When ScInN2 (space group P4/mmm) is calculated with DFT (PBEsol) (remark: without LO-TO splitting), the highest phonon wavenumber at q = 0 (without LO–TO splitting) is 507 cm^-1.
When cubic barium zirconate (space group Pm-3m) is calculated with SevenNet-0 (machine-learned potential) (remark: without LO-TO splitting), the highest phonon wavenumber at q = 0 (without LO–TO splitting) is 472 cm^-1. As measured, BaZrO3 (Pm-3m) has a highest zone-centre phonon of 520 cm⁻¹ (cubic perovskite, ceramic, IR spectroscopy).
When KCuTiN2 (space group P-4m2) (-0.5% isotropic strain within the (001) plane) is calculated with DFT-LDA (remark: without LO-TO splitting), the highest phonon wavenumber at q = 0 (without LO–TO splitting) is 566 cm^-1.
When In (indium) (space group I4_1/amd) is calculated with DFT (PBE) (remark: without LO-TO splitting), the highest phonon wavenumber at q = 0 (without LO–TO splitting) is 105 cm^-1.
We ran Stillinger-Weber (force field) on zinc-blende cadmium telluride (-1.5% isotropic strain within the (001) plane) (remark: without LO-TO splitting) and found that its highest phonon wavenumber at q = 0 (without LO–TO splitting) is 173 cm^-1. In the lab, unstrained CdTe (F-43m) shows a highest zone-centre phonon of 141 cm⁻¹ (Raman scattering).
When cubic SbK3 is calculated with r2SCAN meta-GGA (remark: without LO-TO splitting), the highest phonon wavenumber at q = 0 (without LO–TO splitting) is 118 cm^-1.
When a sheet of SnCdSSe is calculated with DFT-LDA (remark: without LO-TO splitting), the highest phonon wavenumber at q = 0 (without LO–TO splitting) is 252 cm^-1.
We ran PET-OMat-S (machine-learned potential) on Sn2SSe (space group R-3m) (on the lattice of Pb2SSe) (remark: without LO-TO splitting) and found that its highest phonon wavenumber at q = 0 (without LO–TO splitting) is 157 cm^-1.
When CdZnS2 (space group R3m) (-0.5% biaxial strain in the (10-10) plane) is calculated with PET-OMat-S (machine-learned potential) (remark: without LO-TO splitting), the highest phonon wavenumber at q = 0 (without LO–TO splitting) is 313 cm^-1.
When CuAlTe2 (space group R-3m) is calculated with PET-OMAD-S (machine-learned potential) (remark: without LO-TO splitting), the highest phonon wavenumber at q = 0 (without LO–TO splitting) is 245 cm^-1.
We ran DFT (PBEsol) on LaScSi (space group I4/mmm) (on the lattice of LaScGe) (remark: without LO-TO splitting) and found that its highest phonon wavenumber at q = 0 (without LO–TO splitting) is 256 cm^-1.
When zinc-blende gallium arsenide is calculated with PET-OMAD-S (machine-learned potential) (remark: without LO-TO splitting), the highest phonon wavenumber at q = 0 (without LO–TO splitting) is 255 cm^-1. When it is measured, the highest zone-centre phonon is 269.1 cm⁻¹ (polycrystal, 295 K, micro-Raman).